At the PET-OMat-S (machine-learned potential) level, Al substituting for Zn (site 5 of 6) in Zn8SeTe7 (Pmm2) (1 in 16) shows a substitution energy E$_{sub}$ of 0.50 eV. At the PET-OMat-S (machine-learned potential) level, MnCuGa (P-62m) shows an elastic stiffness constant C$_{44}$ of 56.40 GPa, a Poisson's ratio (Voigt–Reuss–Hill average) of 0.260, a longitudinal sound speed in the polycrystalline material of 4.766 km s⁻¹, a transverse acoustic velocity v$_{T}$ in polycrystalline form of 2.715 km s⁻¹ and a Debye temperature derived from elastic moduli of 377.5 K. According to HSE06 hybrid DFT, HfMgSb (No. 129) has a density of states within about 0.2 eV of the Fermi energy of 0.206 states/eV per atom. According to DFT-LDA, a neutral Bi-on-Ag antisite defect (Bi$_{Ag}$) (site 2 of 2) in Ag$_{3}$BiTe$_{4}$ (No. 12) (24-atom cell) has a density of states within about 0.4 eV of the Fermi energy of 0.403 states/eV per atom. At the DFT-LDA level, a free-standing 2D crystal of 1T-tantalum ditelluride (No. 164) (4 layers) shows a density of states within about 0.2 eV of the Fermi energy of 0.622 states/eV per atom. According to TM, CdO$_{8}$Zn$_{7}$ (No. 25) has a computed largest energy gap near the Fermi level of 0.345 eV and a computed electronic gap between occupied and empty levels of 0.345 eV. According to DFT-LDA, Ca on the Zr site (Ca$_{Zr}$) in barium zirconate (No. 140) (25% Ca) has a total spin magnetic moment of the cell of 2 μ_B and a maximum local spin moment of 0.259 μ_B. According to HSE06 hybrid DFT, a neutral Pd-site vacancy (V$_{Pd}$) (site 1 of 3) in CrPd$_{3}$ (No. 69) (32-atom cell, Pd-rich) (remark: doubtful: it includes the strain energy of another functional's geometry) has an E$_{form}$ of 1.38 eV. According to DFT-LDA, a neutral H vacancy in H2Pb3O3I2 (P-1) (40-atom cell, from the pure elements) (remark: doubtful: it includes the strain energy of another functional's geometry) has an E$_{form}$ of 2.29 eV. According to HISS, MoRh$_{2}$(001) (No. 62) (8.2 Å film) has a computed electronic band gap of 0.00 eV. In the lab, bulk MoRh2 (ε, hexagonal, P63/mmc) shows a band gap of 0 eV (a metal, no gap). According to v2-sregTM, YMnCrSi2 (I-4m2) has a density of states within about 0.4 eV of the Fermi energy of 0.695 states/eV per atom, a spin polarisation near the Fermi level of 15.16 % and a maximum local spin moment of 2.585 μ_B. According to HSE06 hybrid DFT, Cd on the In site (Cd$_{In}$) in Ga$_{3}$InN$_{4}$ (No. 160) (1 in 4) has a computed largest energy gap near the Fermi level of 1.422 eV and a computed electronic gap between occupied and empty levels of 0.000 eV. Measurements on Ga3InN4 (alloy, P63mc) find a band gap of 2.55 eV (film, 105 nm, 295 K, optical transmission). At the HSE06 hybrid DFT level, vanadium on the Nb site (site 2 of 3) in Nb$_{3}$S$_{8}$W (No. 8) (1 in 9) (remark: doubtful) shows a total spin magnetic moment of the cell of 8.542 μ_B. According to r²SCAN+D3(BJ)-ATM, a neutral interstitial F atom (F$_{i}$) in BrClH$_{2}$K$_{4}$ (No. 10) (32-atom cell) (remark: doubtful: the result may have an error that comes from the set-up or the analysis) has a maximum local spin moment of 0.023 μ_B. According to HSE06 hybrid DFT, a (001) film of Sc4TiSb5 (about 14 Å thick ({100} on the underlying cubic axes), with Zr for the outermost Sc) has a density of states within about 0.2 eV of the Fermi energy of 0.522 states/eV per atom. At the optPBE-vdW level, a neutral Ti-site vacancy (V$_{Ti}$) (8-fold site) in B$_{2}$Co$_{5}$Ti$_{3}$ (No. 127) (40-atom cell) shows a density of states within about 0.4 eV of the Fermi energy of 0.631 states/eV per atom.